Relaxed structures from a DFT study of Re on Ta's site in LiTaO3 (R3c)

They can include metastable forms and reference structures, such as a clean host or a free molecule. Learned potentials proposed many of the starting structures, and made any amorphous part.

A periodic cell (Li16O48ReTa15, charge +2), relaxed in r2SCAN with forces of up to 0.45 eV/Å left:
80
Lattice="5.1374 -8.8982 0 -5.1374 -8.8982 0 -5.1374 -2.9661 -9.201" pbc="T T T"
Li -2.615 -16.32 -9.151
Li -7.68 -16.27 -9.15
Li -5.107 -11.902 -9.149
Ta -5.137 -14.829 -8.491
Ta -7.688 -10.39 -8.494
Ta -2.575 -10.363 -8.494
Ta -5.157 -5.952 -8.498
O -4.218 -19.542 -7.465
O -4.116 -16.136 -7.521
O -6.778 -15.057 -7.525
O -1.636 -15.018 -7.495
O -4.509 -13.291 -7.526
O -6.72 -11.705 -7.496
O -1.511 -11.678 -7.464
O -4.198 -10.6 -7.514
O -7.076 -8.855 -7.519
O -1.91 -8.865 -7.499
O -4.128 -7.231 -7.513
O -4.539 -4.365 -7.468
Li -5.114 -17.744 -6.898
Li -7.674 -13.389 -6.904
Li -2.624 -13.357 -6.9
Li -5.135 -8.899 -6.836
Ta -2.557 -16.322 -6.184
Ta -5.139 -11.86 -6.181
Re 0.002 -11.875 -6.23
Ta -2.572 -7.426 -6.183
O -0.923 -13.098 -5.271
O -0.599 -10.447 -5.284
O -3.607 -3.151 -5.272
O -3.598 -17.638 -5.232
O -3.176 -14.761 -5.219
O -6.165 -13.173 -5.21
O -3.477 -12.094 -5.226
O -5.773 -10.329 -5.225
O -3.574 -8.735 -5.221
O -0.916 -7.654 -5.213
O -6.059 -7.626 -5.217
O -3.192 -5.856 -5.237
Li -5.133 -14.829 -4.652
Li -2.54 -19.23 -4.533
Li -2.623 -10.384 -4.532
Li -5.102 -5.979 -4.536
Ta -5.136 -8.898 -3.875
Ta -2.641 -13.354 -3.845
Ta 0.031 -8.835 -3.845
Ta -2.529 -4.512 -3.845
O -1.917 -11.814 -2.953
O -1.631 -9.121 -2.952
O -1.943 -2.919 -2.954
O -1.647 -18.011 -2.923
O -1.557 -14.65 -2.944
O 0.922 -13.552 -2.949
O -4.238 -13.54 -2.88
O -4.122 -10.219 -2.922
O 1.004 -10.22 -2.947
O -4.494 -7.359 -2.927
O 0.673 -7.352 -2.884
O -1.565 -5.799 -2.878
Li -2.513 -16.324 -2.281
Li 0.003 -11.863 -2.277
Li -5.154 -11.812 -2.288
Li -2.602 -7.457 -2.281
Ta 0.001 -14.821 -1.586
Ta -2.554 -10.391 -1.586
Ta 2.559 -10.393 -1.586
Ta 0.002 -5.938 -1.523
O -1.007 -16.147 -0.621
O -0.642 -13.292 -0.632
O -3.573 -11.682 -0.599
O 1.566 -11.711 -0.629
O -0.914 -10.587 -0.627
O 1.949 -8.855 -0.604
O -3.194 -8.843 -0.629
O -0.982 -7.267 -0.579
O -3.507 -6.153 -0.596
O 1.652 -6.115 -0.578
O -0.662 -4.405 -0.585
O -0.923 -1.696 -0.621
Li -5.134 -8.896 -0.084

A periodic cell (Li16O48ReTa15, atomic moments summing to 1.9 μB), relaxed in r2SCAN with forces of up to 0.38 eV/Å left:
80
Lattice="5.1374 -8.8982 0 -5.1374 -8.8982 0 -5.1374 -2.9661 -9.201" pbc="T T T"
Li -2.564 -16.314 -9.165
Li -5.125 -11.868 -9.172
Li -2.561 -7.405 -9.169
Li -5.128 -2.972 -9.189
Ta -5.136 -14.834 -8.48
Ta -7.693 -10.382 -8.494
Ta -2.569 -10.369 -8.487
Ta -5.139 -5.946 -8.49
O -4.198 -19.512 -7.501
O -4.137 -16.154 -7.515
O -6.783 -15.036 -7.522
O -1.653 -15.041 -7.524
O -4.488 -13.3 -7.52
O -6.7 -11.703 -7.52
O -1.539 -11.676 -7.494
O -4.206 -10.591 -7.519
O -7.062 -8.85 -7.52
O -1.913 -8.845 -7.525
O -4.13 -7.265 -7.521
O -4.506 -4.43 -7.506
Li -2.547 -13.348 -6.875
Li -5.138 -8.899 -6.861
Li 0.003 -8.912 -6.854
Li -2.574 -4.451 -6.876
Ta -2.563 -16.317 -6.184
Ta -5.137 -11.865 -6.181
Re 0.015 -11.872 -6.235
Ta -2.571 -7.422 -6.185
O -3.569 -17.628 -5.216
O -3.197 -14.77 -5.226
O -6.153 -13.179 -5.223
O -0.998 -13.141 -5.196
O -3.499 -12.068 -5.21
O -5.779 -10.327 -5.228
O -0.634 -10.349 -5.171
O -3.57 -8.741 -5.219
O -6.055 -7.616 -5.218
O -0.925 -7.627 -5.217
O -3.207 -5.882 -5.228
O -3.525 -3.155 -5.21
Li 0.009 -14.817 -4.59
Li -2.568 -10.388 -4.558
Li 2.565 -10.36 -4.563
Li 0.011 -5.934 -4.572
Ta -2.557 -13.34 -3.889
Ta -5.136 -8.898 -3.881
Ta -0.015 -8.928 -3.9
Ta -2.576 -4.448 -3.887
O -1.642 -18 -2.917
O -1.562 -14.672 -2.921
O -4.215 -13.555 -2.919
O 0.918 -13.55 -2.925
O -1.933 -11.816 -2.902
O -4.136 -10.219 -2.915
O 1.012 -10.212 -2.904
O -1.657 -9.103 -2.912
O -4.487 -7.366 -2.921
O 0.639 -7.372 -2.92
O -1.574 -5.767 -2.919
O -1.921 -2.914 -2.93
Li -0.001 -11.859 -2.274
Li -2.569 -7.416 -2.273
Li 2.563 -7.421 -2.289
Li 0.006 -2.966 -2.281
Ta -0.001 -14.833 -1.585
Ta -2.563 -10.382 -1.581
Ta 2.571 -10.391 -1.583
Ta 0.01 -5.941 -1.601
O -0.991 -16.158 -0.613
O -0.64 -13.297 -0.626
O -3.571 -11.699 -0.607
O 1.569 -11.707 -0.618
O -0.919 -10.583 -0.614
O 1.944 -8.852 -0.608
O -3.216 -8.845 -0.621
O -1 -7.259 -0.614
O -3.494 -6.138 -0.61
O 1.652 -6.137 -0.613
O -0.644 -4.412 -0.623
O -0.917 -1.693 -0.619

A periodic cell (Li16O48ReTa15, charge -2, atomic moments summing to 2 μB), relaxed in r2SCAN with forces of up to 0.25 eV/Å left:
80
Lattice="5.1374 -8.8982 0 -5.1374 -8.8982 0 -5.1374 -2.9661 -9.201" pbc="T T T"
Li -5.141 -11.843 -9.188
Li -7.682 -7.417 -9.162
Li -2.576 -7.418 -9.184
Li 0.015 -11.862 -9.116
Ta -5.138 -14.828 -8.481
Ta -7.696 -10.387 -8.508
Ta -2.576 -10.371 -8.49
Ta -5.123 -5.954 -8.51
O -4.164 -19.483 -7.535
O -4.153 -16.161 -7.519
O -6.786 -15.019 -7.519
O -1.673 -15.039 -7.525
O -4.472 -13.303 -7.52
O -6.69 -11.717 -7.525
O -1.597 -11.663 -7.511
O -4.227 -10.579 -7.522
O -7.055 -8.842 -7.509
O -1.903 -8.841 -7.528
O -4.117 -7.293 -7.529
O -4.55 -4.487 -7.475
Li -5.143 -8.896 -6.885
Li -2.618 -4.418 -6.857
Li -2.504 -13.342 -6.847
Li 0.01 -8.951 -6.84
Re 0.013 -11.861 -6.277
Ta -2.548 -16.308 -6.209
Ta -5.139 -11.866 -6.188
Ta -2.572 -7.422 -6.189
O -3.551 -17.616 -5.208
O -3.233 -14.791 -5.22
O -6.124 -13.196 -5.219
O -3.515 -12.056 -5.206
O -5.787 -10.327 -5.224
O -0.629 -10.3 -5.163
O -3.562 -8.751 -5.218
O -6.042 -7.606 -5.217
O -0.925 -7.601 -5.219
O -3.213 -5.904 -5.22
O -3.456 -3.2 -5.184
O -1.041 -13.155 -5.13
Li 0.007 -14.79 -4.587
Li -2.544 -10.4 -4.555
Li 2.538 -10.372 -4.59
Li 0.005 -5.93 -4.527
Ta -2.517 -13.369 -3.931
Ta -5.138 -8.894 -3.884
Ta -0.02 -8.946 -3.94
Ta -2.591 -4.404 -3.919
O -1.639 -17.988 -2.912
O -1.561 -14.701 -2.901
O 0.926 -13.559 -2.904
O -4.228 -13.545 -2.919
O -1.961 -11.827 -2.876
O -4.151 -10.217 -2.913
O 1.025 -10.219 -2.903
O -1.668 -9.095 -2.909
O -4.475 -7.374 -2.916
O 0.638 -7.38 -2.909
O -1.574 -5.771 -2.936
O -1.897 -2.91 -2.909
Li -0.01 -11.862 -2.305
Li -2.538 -7.397 -2.262
Li 2.535 -7.411 -2.268
Li 0.021 -2.984 -2.264
Ta 0 -14.837 -1.586
Ta -2.547 -10.375 -1.607
Ta 2.569 -10.389 -1.588
Ta 0.01 -5.927 -1.647
O -0.985 -16.163 -0.616
O -0.643 -13.301 -0.62
O -3.565 -11.686 -0.59
O 1.572 -11.709 -0.616
O -0.906 -10.584 -0.615
O -3.223 -8.852 -0.62
O 1.933 -8.851 -0.612
O -0.993 -7.256 -0.627
O -3.486 -6.125 -0.619
O 1.656 -6.133 -0.626
O -0.665 -4.42 -0.622
O -0.92 -1.682 -0.618

A periodic cell (Li16O48ReTa15, charge -4), relaxed in r2SCAN with forces of up to 0.27 eV/Å left:
80
Lattice="5.1374 -8.8982 0 -5.1374 -8.8982 0 -5.1374 -2.9661 -9.201" pbc="T T T"
Li -5.134 -11.833 -9.197
Li -7.667 -7.408 -9.183
Li -2.584 -7.431 -9.187
Li -0.002 -11.867 -9.073
Ta -5.137 -14.836 -8.491
Ta -7.7 -10.375 -8.522
Ta -2.575 -10.374 -8.505
Ta -5.124 -5.943 -8.533
O -4.1 -19.514 -7.488
O -4.166 -16.176 -7.514
O -6.792 -14.998 -7.51
O -1.688 -15.032 -7.527
O -4.47 -13.32 -7.501
O -6.692 -11.728 -7.518
O -1.608 -11.618 -7.508
O -4.237 -10.584 -7.504
O -7.045 -8.833 -7.508
O -1.896 -8.834 -7.512
O -4.119 -7.309 -7.525
O -4.595 -4.484 -7.479
Li -2.478 -13.298 -6.852
Li -5.134 -8.892 -6.921
Li 0.008 -8.995 -6.834
Li -2.668 -4.377 -6.825
Re -0.002 -11.868 -6.299
Ta -2.543 -16.302 -6.218
Ta -5.147 -11.853 -6.214
Ta -2.575 -7.415 -6.208
O -3.54 -17.613 -5.205
O -3.25 -14.806 -5.214
O -6.114 -13.205 -5.212
O -3.532 -12.043 -5.184
O -5.816 -10.329 -5.207
O -3.559 -8.759 -5.208
O -6.038 -7.596 -5.213
O -0.921 -7.591 -5.23
O -3.231 -5.926 -5.203
O -1.071 -13.15 -5.147
O -0.563 -10.323 -5.131
O -3.466 -3.253 -5.148
Li 0.016 -14.747 -4.597
Li -2.51 -10.416 -4.588
Li 2.492 -10.394 -4.611
Li -0.007 -5.92 -4.502
Ta -2.52 -13.365 -3.958
Ta -0.038 -8.924 -3.958
Ta -5.138 -8.904 -3.901
Ta -2.564 -4.387 -3.942
O -1.634 -17.974 -2.901
O -1.552 -14.712 -2.9
O 0.922 -13.55 -2.885
O -4.255 -13.535 -2.929
O -1.952 -11.828 -2.876
O -4.16 -10.222 -2.908
O 1.029 -10.214 -2.891
O -1.68 -9.092 -2.909
O -4.474 -7.393 -2.902
O 0.676 -7.384 -2.893
O -1.567 -5.83 -2.942
O -1.885 -2.916 -2.875
Li 0.007 -11.856 -2.353
Li -2.529 -7.388 -2.264
Li 2.533 -7.391 -2.252
Li 0.012 -2.992 -2.259
Ta 0.008 -5.929 -1.663
Ta 0.001 -14.827 -1.615
Ta -2.543 -10.374 -1.621
Ta 2.564 -10.388 -1.612
O -0.969 -16.154 -0.612
O -0.653 -13.308 -0.6
O -3.549 -11.687 -0.585
O 1.568 -11.706 -0.597
O -0.906 -10.581 -0.612
O -3.228 -8.856 -0.616
O 1.932 -8.862 -0.593
O -0.967 -7.277 -0.624
O -3.476 -6.115 -0.634
O 1.666 -6.109 -0.649
O -0.673 -4.435 -0.622
O -0.913 -1.677 -0.629

A periodic cell (Li16O48ReTa15, charge -3, atomic moments summing to 1.2 μB), relaxed in r2SCAN with forces of up to 0.13 eV/Å left:
80
Lattice="5.1374 -8.8982 0 -5.1374 -8.8982 0 -5.1374 -2.9661 -9.201" pbc="T T T"
Li -5.142 -11.845 -9.18
Li -7.677 -7.405 -9.171
Li -2.569 -7.441 -9.17
Li 0.013 -11.862 -9.122
Ta -5.128 -14.854 -8.508
Ta -7.698 -10.387 -8.509
Ta -2.567 -10.398 -8.52
Ta -5.116 -5.948 -8.516
O -4.181 -19.467 -7.542
O -4.146 -16.179 -7.512
O -6.794 -15.017 -7.506
O -1.663 -15.038 -7.521
O -4.506 -13.322 -7.48
O -6.704 -11.71 -7.514
O -1.598 -11.705 -7.518
O -4.237 -10.577 -7.513
O -1.939 -8.862 -7.493
O -7.04 -8.843 -7.506
O -4.128 -7.292 -7.525
O -4.524 -4.479 -7.482
Li -2.518 -13.35 -6.865
Li -0.01 -8.96 -6.851
Li -5.127 -8.903 -6.886
Li -2.611 -4.415 -6.836
Re 0.007 -11.86 -6.285
Ta -2.552 -16.318 -6.209
Ta -5.109 -11.868 -6.212
Ta -2.549 -7.408 -6.215
O -3.546 -17.636 -5.208
O -3.232 -14.796 -5.219
O -6.113 -13.177 -5.183
O -3.487 -12.052 -5.206
O -5.795 -10.335 -5.204
O -0.651 -10.296 -5.173
O -3.557 -8.724 -5.183
O -6.049 -7.605 -5.211
O -0.912 -7.591 -5.217
O -3.232 -5.896 -5.21
O -3.451 -3.182 -5.204
O -1.018 -13.182 -5.134
Li 0.015 -14.797 -4.587
Li -2.544 -10.396 -4.575
Li 2.537 -10.393 -4.597
Li 0.001 -5.918 -4.534
Ta -2.582 -4.42 -3.952
Ta -2.507 -13.374 -3.939
Ta -5.129 -8.92 -3.913
Ta -0.028 -8.945 -3.946
O -1.649 -17.985 -2.904
O -1.579 -14.697 -2.883
O 0.912 -13.552 -2.903
O -4.224 -13.542 -2.92
O -1.941 -11.82 -2.888
O -4.145 -10.233 -2.909
O 1.01 -10.224 -2.911
O -1.662 -9.089 -2.895
O -4.508 -7.39 -2.88
O 0.646 -7.372 -2.914
O -1.572 -5.783 -2.936
O -1.934 -2.931 -2.871
Li 0.004 -11.866 -2.309
Li -2.551 -7.398 -2.277
Li 2.536 -7.419 -2.258
Li 0.001 -2.991 -2.284
Ta 0.01 -5.932 -1.658
Ta 0.024 -14.835 -1.613
Ta -2.55 -10.383 -1.606
Ta 2.591 -10.379 -1.616
O -0.984 -16.14 -0.576
O -0.651 -13.306 -0.599
O -3.552 -11.706 -0.598
O 1.577 -11.682 -0.576
O -0.911 -10.582 -0.61
O -3.219 -8.862 -0.61
O 1.909 -8.849 -0.611
O -0.991 -7.26 -0.628
O -3.468 -6.121 -0.621
O 1.651 -6.136 -0.622
O -0.66 -4.418 -0.619
O -0.908 -1.682 -0.618

A periodic cell (Li16O48ReTa15, charge -3, atomic moments summing to 2.8 μB), relaxed in r2SCAN with forces of up to 0.23 eV/Å left:
80
Lattice="5.1374 -8.8982 0 -5.1374 -8.8982 0 -5.1374 -2.9661 -9.201" pbc="T T T"
Li -5.137 -11.844 -9.183
Li -7.683 -7.399 -9.174
Li -2.568 -7.424 -9.173
Li 0.015 -11.852 -9.123
Ta -5.125 -14.85 -8.515
Ta -7.696 -10.382 -8.51
Ta -2.564 -10.392 -8.518
Ta -5.121 -5.949 -8.512
O -4.168 -19.478 -7.538
O -4.146 -16.177 -7.519
O -6.795 -15.017 -7.514
O -1.673 -15.037 -7.526
O -4.503 -13.322 -7.486
O -6.7 -11.714 -7.526
O -1.597 -11.686 -7.515
O -4.236 -10.573 -7.519
O -1.932 -8.862 -7.491
O -7.045 -8.846 -7.504
O -4.127 -7.291 -7.531
O -4.542 -4.487 -7.473
Li -2.525 -13.341 -6.862
Li -0.001 -8.952 -6.852
Li -5.128 -8.898 -6.886
Li -2.604 -4.416 -6.843
Re 0.012 -11.862 -6.277
Ta -2.551 -16.311 -6.211
Ta -5.115 -11.86 -6.218
Ta -2.545 -7.405 -6.219
O -3.548 -17.622 -5.206
O -3.234 -14.793 -5.219
O -6.121 -13.174 -5.19
O -3.497 -12.054 -5.208
O -5.799 -10.331 -5.213
O -0.634 -10.298 -5.164
O -3.561 -8.726 -5.193
O -6.048 -7.598 -5.217
O -0.912 -7.594 -5.215
O -3.228 -5.901 -5.21
O -3.455 -3.187 -5.189
O -1.032 -13.162 -5.126
Li 0.02 -14.791 -4.582
Li -2.544 -10.395 -4.58
Li 2.543 -10.377 -4.593
Li 0.002 -5.914 -4.533
Ta -2.516 -13.367 -3.933
Ta -5.126 -8.914 -3.916
Ta -0.02 -8.94 -3.939
Ta -2.578 -4.421 -3.946
O -1.649 -17.986 -2.91
O -1.576 -14.7 -2.899
O 0.913 -13.555 -2.904
O -4.229 -13.542 -2.919
O -1.95 -11.827 -2.875
O -4.146 -10.232 -2.912
O 1.014 -10.219 -2.907
O -1.667 -9.09 -2.905
O -4.506 -7.392 -2.883
O 0.646 -7.381 -2.906
O -1.57 -5.785 -2.935
O -1.928 -2.934 -2.873
Li 0.004 -11.863 -2.31
Li -2.549 -7.397 -2.273
Li 2.544 -7.415 -2.264
Li 0.005 -2.985 -2.278
Ta 0.022 -14.83 -1.615
Ta -2.551 -10.378 -1.61
Ta 2.595 -10.373 -1.619
Ta 0.011 -5.929 -1.647
O -0.987 -16.143 -0.586
O -0.658 -13.305 -0.608
O -3.56 -11.692 -0.588
O 1.573 -11.684 -0.588
O -0.913 -10.577 -0.616
O -3.224 -8.854 -0.617
O 1.914 -8.852 -0.603
O -0.989 -7.26 -0.626
O -3.473 -6.121 -0.618
O 1.651 -6.124 -0.625
O -0.666 -4.422 -0.621
O -0.905 -1.679 -0.617

A periodic cell (Li16O48ReTa15, charge -1, atomic moments summing to 2.9 μB), relaxed in r2SCAN with forces of up to 0.35 eV/Å left:
80
Lattice="5.1374 -8.8982 0 -5.1374 -8.8982 0 -5.1374 -2.9661 -9.201" pbc="T T T"
Li -5.134 -11.853 -9.179
Li 0.005 -11.861 -9.155
Li -7.689 -7.416 -9.171
Li -2.571 -7.419 -9.175
Ta -5.137 -14.832 -8.48
Ta -7.695 -10.38 -8.491
Ta -2.575 -10.376 -8.486
Ta -5.136 -5.942 -8.49
O -4.172 -19.477 -7.511
O -4.142 -16.156 -7.517
O -6.784 -15.027 -7.52
O -1.657 -15.041 -7.525
O -4.48 -13.302 -7.523
O -6.694 -11.709 -7.524
O -1.595 -11.676 -7.51
O -4.227 -10.582 -7.522
O -7.05 -8.84 -7.523
O -1.913 -8.841 -7.53
O -4.128 -7.273 -7.522
O -4.503 -4.448 -7.506
Li -2.539 -13.344 -6.859
Li -5.137 -8.897 -6.87
Li 0 -8.919 -6.856
Li -2.585 -4.434 -6.851
Re 0.003 -11.867 -6.259
Ta -2.562 -16.316 -6.187
Ta -5.136 -11.866 -6.183
Ta -2.57 -7.422 -6.185
O -3.558 -17.628 -5.215
O -3.22 -14.787 -5.223
O -6.129 -13.192 -5.221
O -1.027 -13.19 -5.171
O -3.506 -12.061 -5.208
O -5.783 -10.327 -5.225
O -0.635 -10.314 -5.172
O -3.568 -8.746 -5.218
O -6.053 -7.614 -5.216
O -0.922 -7.614 -5.219
O -3.207 -5.898 -5.221
O -3.468 -3.188 -5.175
Li 0.015 -14.809 -4.583
Li -2.555 -10.397 -4.572
Li 2.554 -10.378 -4.575
Li 0.005 -5.933 -4.547
Ta -2.522 -13.35 -3.915
Ta -5.138 -8.899 -3.881
Ta -0.021 -8.938 -3.915
Ta -2.591 -4.408 -3.911
O -1.643 -17.994 -2.915
O -1.565 -14.687 -2.905
O -4.206 -13.554 -2.923
O 0.926 -13.563 -2.903
O -1.937 -11.814 -2.899
O -4.143 -10.22 -2.911
O 1.014 -10.212 -2.898
O -1.661 -9.097 -2.906
O -4.482 -7.374 -2.916
O 0.644 -7.378 -2.927
O -1.567 -5.763 -2.928
O -1.903 -2.908 -2.91
Li 0 -11.865 -2.294
Li -2.554 -7.396 -2.274
Li 2.548 -7.416 -2.278
Li 0.015 -2.98 -2.278
Ta -0.001 -14.836 -1.582
Ta -2.563 -10.38 -1.586
Ta 2.573 -10.389 -1.583
Ta 0.002 -5.932 -1.632
O -0.993 -16.16 -0.616
O -0.643 -13.297 -0.622
O -3.568 -11.7 -0.606
O 1.571 -11.708 -0.616
O -0.919 -10.582 -0.614
O -3.22 -8.85 -0.619
O 1.933 -8.851 -0.614
O -1.001 -7.255 -0.627
O -3.492 -6.134 -0.609
O 1.644 -6.138 -0.622
O -0.644 -4.406 -0.625
O -0.917 -1.683 -0.613

A periodic cell (Li16O48ReTa15, charge +1, atomic moments summing to 1 μB), relaxed in r2SCAN with forces of up to 0.18 eV/Å left:
80
Lattice="5.1374 -8.8982 0 -5.1374 -8.8982 0 -5.1374 -2.9661 -9.201" pbc="T T T"
Li -7.69 -16.282 -9.164
Li -5.118 -11.883 -9.16
Li -2.579 -16.318 -9.149
Ta -5.132 -14.836 -8.484
Ta -7.697 -10.384 -8.49
Ta -2.569 -10.359 -8.502
Ta -5.142 -5.951 -8.493
O -4.208 -19.511 -7.481
O -4.13 -16.153 -7.517
O -6.781 -15.05 -7.527
O -1.652 -15.036 -7.523
O -4.494 -13.302 -7.518
O -6.714 -11.705 -7.507
O -1.496 -11.669 -7.464
O -4.189 -10.604 -7.516
O -7.059 -8.854 -7.518
O -1.909 -8.865 -7.506
O -4.126 -7.259 -7.523
O -4.543 -4.413 -7.472
Li -5.117 -17.776 -6.86
Li -2.573 -13.361 -6.877
Li -2.566 -4.474 -6.916
Li -5.133 -8.903 -6.85
Ta -2.554 -16.321 -6.186
Ta -5.141 -11.864 -6.184
Re 0.003 -11.854 -6.219
Ta -2.571 -7.422 -6.187
O -3.573 -17.634 -5.221
O -3.189 -14.773 -5.226
O -6.17 -13.178 -5.22
O -0.983 -13.121 -5.218
O -3.499 -12.081 -5.21
O -0.637 -10.379 -5.216
O -5.776 -10.331 -5.226
O -3.566 -8.738 -5.221
O -6.053 -7.621 -5.217
O -0.923 -7.63 -5.217
O -3.21 -5.862 -5.241
O -3.616 -3.165 -5.246
Li -5.114 -14.83 -4.626
Li 0.007 -14.83 -4.576
Li -2.582 -10.392 -4.536
Li 2.591 -10.336 -4.532
Ta -2.579 -13.352 -3.878
Ta -5.129 -8.898 -3.878
Ta 0 -8.897 -3.886
Ta -2.542 -4.506 -3.858
O -1.939 -2.924 -2.955
O -1.641 -18.013 -2.923
O -1.556 -14.671 -2.931
O -4.219 -13.562 -2.907
O 0.918 -13.552 -2.942
O -1.931 -11.825 -2.909
O -4.128 -10.222 -2.918
O 1.01 -10.228 -2.936
O -1.645 -9.112 -2.925
O -4.482 -7.367 -2.92
O 0.646 -7.381 -2.904
O -1.578 -5.795 -2.895
Li -2.545 -16.329 -2.297
Li -0.002 -11.864 -2.279
Li -5.135 -11.849 -2.291
Li -2.581 -7.453 -2.259
Ta 0.002 -14.83 -1.586
Ta -2.555 -10.384 -1.581
Ta 2.567 -10.395 -1.587
Ta 0.013 -5.946 -1.57
O -0.99 -16.162 -0.614
O -0.641 -13.302 -0.627
O -3.571 -11.689 -0.599
O 1.57 -11.714 -0.627
O -0.916 -10.586 -0.614
O 1.952 -8.864 -0.6
O -3.208 -8.845 -0.623
O -0.986 -7.263 -0.597
O -3.495 -6.141 -0.607
O 1.661 -6.132 -0.598
O -0.649 -4.422 -0.612
O -0.921 -1.7 -0.623
Li -5.12 -8.909 -0.041

A periodic cell (Li38O114ReTa37, charge +2), relaxed in r2SCAN:
190
Lattice="7.706 10.3812 4.6005 12.8434 -1.483 -4.6005 -5.1374 11.8642 -4.6005" pbc="T T T"
O 8.309 8.981 -7.481
O 6.19 10.561 -7.48
O 8.617 11.606 -7.481
Li 5.097 8.893 -6.899
Li 10.294 8.868 -6.899
Li 7.721 13.381 -6.897
Ta 10.281 5.935 -6.179
Ta 2.567 10.373 -6.179
Re 7.705 10.38 -6.243
Ta 10.268 14.835 -6.179
O 6.793 9.134 -5.292
O 9.243 10.217 -5.294
O 7.082 11.797 -5.294
O 12.193 3.019 -5.215
O 9.273 4.623 -5.214
O 6.797 5.726 -5.214
O 11.919 5.735 -5.208
O 4.533 7.489 -5.224
O 9.626 7.501 -5.248
O 1.575 9.056 -5.207
O 11.799 9.081 -5.223
O -0.915 10.178 -5.214
O 4.25 10.161 -5.248
O 1.935 11.905 -5.216
O 12.193 11.923 -5.214
O 4.128 13.497 -5.213
O 9.242 13.485 -5.248
O 6.786 14.577 -5.224
O 11.909 14.619 -5.216
O 9.623 16.355 -5.209
O 11.84 17.95 -5.213
Li 10.274 2.982 -4.566
Li 2.567 7.401 -4.568
Li 12.855 7.421 -4.569
Li 0.013 11.856 -4.566
Li 7.694 16.319 -4.568
Li 12.828 16.303 -4.566
Li 7.74 7.374 -4.532
Li 5.084 11.855 -4.532
Li 10.292 11.914 -4.532
Ta 10.257 0.035 -3.908
Ta 7.712 4.445 -3.874
Ta 12.825 4.45 -3.863
Ta 10.305 8.84 -3.851
Ta 0.008 8.913 -3.862
Ta 5.07 8.901 -3.851
Ta -2.533 13.344 -3.907
Ta 2.559 13.342 -3.875
Ta 7.74 13.403 -3.852
Ta 12.842 13.356 -3.874
Ta 10.281 17.781 -3.863
Ta 15.388 17.764 -3.909
O 6.15 7.599 -2.957
O 8.612 8.699 -2.964
O 5.793 10.438 -2.963
O 10.892 10.429 -2.958
O 8.709 12.009 -2.962
O 6.071 13.119 -2.958
O 8.647 -0.218 -2.912
O 5.773 1.532 -2.92
O 10.934 1.516 -2.906
O 3.567 3.127 -2.911
O 8.714 3.115 -2.917
O 13.841 3.13 -2.917
O 6.059 4.242 -2.913
O 11.187 4.233 -2.906
O 3.211 5.996 -2.924
O 8.35 5.982 -2.925
O 13.479 5.982 -2.911
O 1.006 7.581 -2.909
O 11.256 7.552 -2.902
O -1.644 8.694 -2.918
O 3.478 8.721 -2.903
O 13.751 8.684 -2.924
O 0.639 10.441 -2.906
O 16.056 10.427 -2.913
O -1.589 12.019 -2.905
O 3.571 12.023 -2.924
O 13.845 12.027 -2.912
O 0.907 13.142 -2.918
O 11.193 13.142 -2.924
O 16.336 13.135 -2.919
O -1.946 14.867 -2.913
O 3.21 14.878 -2.913
O 8.379 14.873 -2.904
O 13.494 14.89 -2.919
O 1.006 16.481 -2.919
O 6.152 16.467 -2.923
O 11.289 16.472 -2.905
O 16.413 16.498 -2.911
O 3.491 17.593 -2.912
O 8.628 17.583 -2.91
O 13.769 17.612 -2.905
O 10.917 19.323 -2.918
Li 7.699 1.473 -2.261
Li -0.008 5.933 -2.262
Li 5.137 5.944 -2.272
Li 15.412 5.926 -2.262
Li 7.704 10.381 -2.276
Li 12.83 10.376 -2.272
Li -0.007 14.838 -2.261
Li 5.146 14.822 -2.272
Li 15.421 14.83 -2.26
Li 7.708 19.283 -2.262
Li 10.263 5.908 -2.236
Li 2.552 10.401 -2.236
Li 10.298 14.832 -2.236
Ta -0.008 2.972 -1.576
Ta 5.143 2.98 -1.585
Ta 10.26 2.954 -1.571
Ta 2.548 7.392 -1.551
Ta 7.706 7.422 -1.58
Ta 12.872 7.409 -1.551
Ta 17.978 7.406 -1.576
Ta -0.004 11.882 -1.57
Ta 5.142 11.86 -1.58
Ta 10.267 11.861 -1.58
Ta 15.395 11.863 -1.586
Ta 2.577 16.299 -1.586
Ta 7.696 16.342 -1.551
Ta 12.86 16.306 -1.57
Ta 5.146 20.765 -1.576
O 1.916 0.05 -0.611
O 4.131 1.639 -0.604
O 1.627 2.749 -0.594
O 6.78 2.754 -0.617
O 4.488 4.493 -0.614
O 9.638 4.487 -0.609
O 1.559 6.081 -0.605
O 6.693 6.103 -0.633
O 11.841 6.096 -0.612
O 4.212 7.21 -0.619
O 9.35 7.206 -0.623
O 14.504 7.209 -0.607
O 1.927 8.944 -0.613
O 12.2 8.944 -0.62
O 17.356 8.936 -0.594
O 7.062 8.951 -0.63
O 4.133 10.546 -0.622
O 9.268 10.54 -0.628
O 14.415 10.54 -0.612
O 19.549 10.535 -0.61
O 11.918 11.644 -0.635
O 1.634 11.656 -0.609
O 6.788 11.656 -0.629
O 17.065 11.658 -0.605
O 4.507 13.4 -0.635
O 9.634 13.396 -0.623
O 14.775 13.395 -0.617
O 1.563 14.997 -0.616
O 6.705 14.993 -0.618
O 11.845 15.003 -0.607
O 4.214 16.114 -0.614
O 9.35 16.106 -0.613
O 1.922 17.85 -0.605
O 7.055 17.857 -0.607
O 4.134 19.463 -0.593
O 1.651 20.563 -0.611
Li 2.559 4.441 0.046
Li 7.702 4.454 0.031
Li 5.138 8.9 0.038
Li 10.272 8.898 0.038
Li 15.423 8.893 0.046
Li 2.575 13.347 0.032
Li 7.707 13.345 0.038
Li 12.84 13.341 0.032
Li 5.135 17.808 0.046
Ta 5.135 5.933 0.723
Ta 10.277 5.932 0.731
Ta 2.565 10.378 0.731
Ta 7.704 10.381 0.725
Ta 12.842 10.38 0.723
Ta 5.137 14.831 0.724
Ta 10.271 14.834 0.731
O 3.486 5.715 1.687
O 5.779 7.462 1.686
O 10.917 7.462 1.693
O 3.57 9.061 1.694
O 8.713 9.064 1.684
O 13.856 9.062 1.688
O 6.059 10.168 1.684
O 11.197 10.175 1.686
O 8.341 11.915 1.683
O 6.137 13.51 1.687
O 8.627 14.624 1.693
O 5.772 16.37 1.687
Li 7.708 7.423 2.32
Li 5.142 11.856 2.322
Li 10.264 11.862 2.322
Li 7.705 10.381 4.537
